Calculated properties

DFT-r2SCAN gives ZrNbNi6 (space group P-6m2, hexagonal) a heat of formation of -0.35 eV atom⁻¹.

phonons alone in r2SCAN, at 300 K gives NaZn4Al (space group P-6m2) a mean free path of conduction electrons at 300 K with the r2SCAN meta-GGA of 7.6 nm.

r2SCAN+rVV10 with independent particles and r2SCAN+rVV10's gap, where absorption reaches 1 per μm gives Na5MgSnSb (space group P-6m2, hexagonal) a photon energy at α = 1 × 10⁴ cm⁻¹ of 0.71 eV.

PBE0 gives ScAlCO (space group R-3m, rhombohedral) a mean atomic volume of 11.5 A^3/atom. When it is measured, the volume is 11.55 Å³/atom (293 K, diffraction).

r2SCAN+rVV10 gives ZnGaAlSe4 (space group I-4, tetragonal) a magnetic moment per atom of 0.00 μB/atom.

HSE06+D3 predicts that HgBr (space group I4/mmm) has a mean atomic volume of 29.6 A^3/atom. Experiment gives it a volume of 30.00 Å³/atom (diffraction).

DFT-r2SCAN gives Hf3IrAu2Al3 (space group P-62m, hexagonal) a mean atomic volume of 17.7 A^3/atom.

r2SCAN+rVV10 gives ZrSn2 (space group Fddd) a flat-surface absorptance averaged over the solar spectrum of 43 %, a −ε′/ε″ (633 nm) of 0.00, a reflectance at 633 nm of 52 %, a visible light transmittance of a film 10 nm thick of 20 % and a reflectance difference between polarizations at 633 nm of 9 points.

DFT-r2SCAN predicts that LiPtH (space group R-3m, rhombohedral) has a magnetic moment per atom of 0.00 μB/atom.

crystal optics for second-harmonic generation (r2SCAN+rVV10's bands, shifted to HSE06's gap) gives KSrSbO3 (space group R3m, rhombohedral) (wavelength: 1064) a birefringence at 1064 nm of 0.008.

r2SCAN+rVV10 gives InSiTe3 (space group R-3, rhombohedral) a ρ of 5.58 g/cm³, a formation energy with respect to competing phases of -52 meV/atom and an E_coh per atom of 3.29 eV atom⁻¹.

DFT-r2SCAN predicts that La3Yb (space group I4/mmm, tetragonal) has a mean atomic volume of 36.8 A^3/atom.

DFT-r2SCAN gives RaW3P3 (space group P63/m) an rms Fermi velocity of 2.00 10⁵ m/s.

DFT-r2SCAN gives RaAg (space group Pm-3m, cubic) a magnetic moment per atom of 0.00 μB/atom.

DFT-r2SCAN predicts that Li4Au2InSn (space group P-4m2, tetragonal) has a heat of formation of -0.54 eV atom⁻¹.

r2SCAN+rVV10 gives K2AuAs (space group Cmcm, orthorhombic) a ρ of 5.08 g/cm³, a formation energy with respect to competing phases of -58 meV/atom and an E_coh per atom of 2.78 eV atom⁻¹.